Computed values

compound	space group	case	theory	remark	result	observed
MgHgZn3S5	R3m	-	PBEsol	doubtful	static dielectric constant 10	-
La4Se3O4	Amm2	-	r2SCAN	-	lattice constant a 8.551 Å; lattice constant b 4.111 Å; lattice constant c 13.25 Å; density 6.106 g/cm³; mean distance to the nearest neighbour 2.475 Å; shortest distance from O to its first shell of neighbours 2.356 Å	a = 8.59, b = 4.101, c = 13.232 Å (diffraction, on the paper's own axes), density 6.19 g/cm³ (single crystal, directly measured density)
MoSiGe	P3_212	-	HISS	-	calculated band gap 0.6 eV	-
K2AuCuTe2	C2/m	-	r2SCAN	-	volume 36 Å³/atom	-
Hf2TaNbC4	I4/mmm	-	r2SCAN	-	volume 12 Å³/atom	-
ScGa2AlN4	I-4	-	MACE-MPA-0 (machine-learned potential)	-	formation energy -1.0 eV/atom	-
vanadium ditelluride	P6_3mc	-	HSE06+D3(BJ)	doubtful	formation energy -0.5 eV/atom	-
Sc2InAlN4	P2/m	-	PBEsol	-	static dielectric constant 50	-
Ag2CdSnSTe3	Cm	-3% uniaxial strain along [010], other dimensions held	PBEsol	without LO-TO splitting	highest zone-center phonon frequency 298 cm-1	-
Ba2ZrPbO6	Fm-3m	-0.5% strain applied along the [111] axis	GLLB-SC	-	calculated smallest direct gap 4.393 eV	-
Lu3AsS2	P-3m1	-	PBEsol	-	density of states within about 0.2 eV of the Fermi level 0.337 states/eV per atom; shear modulus (Hill average) 58.78 GPa; Young's modulus (Hill average) 147.7 GPa; elastic constant C11 174.9 GPa; elastic constant C12 52.69 GPa; elastic constant C13 74.91 GPa	-
SnHf2SiO8	Immm	-	PBEsol	-	static dielectric constant 20	-